formula  space group  case  theory  volume per atom [A^3/atom]  expt.
Sc3CoPt2  Cmmm  -  DFT-r2SCAN  17.1  -
KSbTe2  R-3m  -  DFT-r2SCAN  35.9  -
cubic tin tungstate  -  -  DFT-r2SCAN  16.6  SnWO4 (Pnna): volume = 13.65 Å³/atom (diffraction)
NaLiIn2Te4  R-3m, No. 166  -  r2SCAN+rVV10  28.3  -
CsTi3Bi4  R-3m, No. 166  -  r2SCAN+rVV10  28.3  -
BeHgGe2As4  I-4, No. 82  -  r2SCAN+rVV10  22.2  -
Ag2GaO3  P6_3/mcm, No. 193  -  DFT-r2SCAN  12.7  -
Cs2AgVTeS3  Cc, No. 9  -  DFT-r2SCAN  34.1  -
ZnHfO3  R-3c, No. 167  -  DFT-HSE06  11.9  -
NiPt2Hg2  I4/mmm  -  DFT-r2SCAN  17.0  -
BaHfGe3O9  P-6c2, No. 188  -  DFT-r2SCAN  15.6  -
HfTiFe2  P4/mmm, No. 123  -  DFT-PBEsol  13.7  -
Co3Ga4  I-4m2, No. 119  -  DFT-r2SCAN  12.6  -
RbKCa4Cl10  C2/m, No. 12  -  r2SCAN+rVV10  34.5  -
Na5WSbSe8  P-4, No. 81  -  r2SCAN+rVV10  26.9  -
Ti2AlB6  P6/mmm, No. 191  -  DFT-r2SCAN  8.4  -
Na2Mg5HfTa4Ru4  I4mm  -  DFT-r2SCAN  19.9  -
Rb3AlO3  P21/c  -  DFT-r2SCAN  20.2  -
ZnTi2O2(AsO4)2  P2_1/c, No. 14  -  r2SCAN+rVV10  12.2  -
MgHg2Cd2Te5  I-4m2, No. 119  -  r2SCAN+rVV10  34.4  -
LiSr2Zn2GaN4  P2_1/m, No. 11  -  DFT-r2SCAN  13.2  -
Sc2RhTe6  P-31m  -  r2SCAN+D4  29.0  -
Ba16Ag16Sb15P  Amm2, No. 38  non-spin-polarized  HSEsol  30.3  -
KCuSi10O21  P2/c, No. 13  -  r2SCAN+rVV10  13.4  -
SrMo2Si2C  P4/mmm, No. 123  -  DFT-r2SCAN  16.6  -
K2CuAs  Cmcm, No. 63  -  DFT-HSE06  28.4  -
KNa10Al11O22  Cm, No. 8  -  DFT-r2SCAN  12.5  -
PdAu6In  I4/mmm  -  DFT-r2SCAN  17.5  -
CaPt  P63/mmc  -  DFT-r2SCAN  24.1  -
K2(NO2)(NO3)  C2, No. 5  non-spin-polarized  DFT-r2SCAN  16.3  -
BaSrBi6  P4/mmm, No. 123  -  r2SCAN+rVV10  32.6  -
CaSiN2  Pbca  -  DFT-r2SCAN  12.0  volume = 12.11 Å³/atom (150 K, diffraction)